Computed values

tetragonal CrMoTa4 [P4/mmm], neutral missing Mo atom, periodic cell with 24 atoms / r²SCAN+rVV10 / N(E) within ~0.4 eV of EF: 0.915 states/eV per atom
tetragonal Ga2ZnCu9 [P4/mmm], neutral missing Cu atom (site 2 of 4), periodic cell with 48 atoms / GAM / N(E) within ~0.4 eV of EF: 0.284 states/eV per atom
rhombohedral lithium selenoindate (LiInSe2) [R-3m], (10-10) facet, film 5.6 angstroms in thickness / HSE06 hybrid DFT / ionization energy: 5.26 eV
monoclinic InSr2SbO6 [C2/m] / r2SCAN meta-GGA / computed widest band gap in the vicinity of the Fermi level: 2.571 eV / computed gap between the highest occupied and lowest unoccupied levels: 2.571 eV; vs lab value: InSr2SbO6 (P21/c): band gap = 4.2 eV (powder, diffuse reflectance)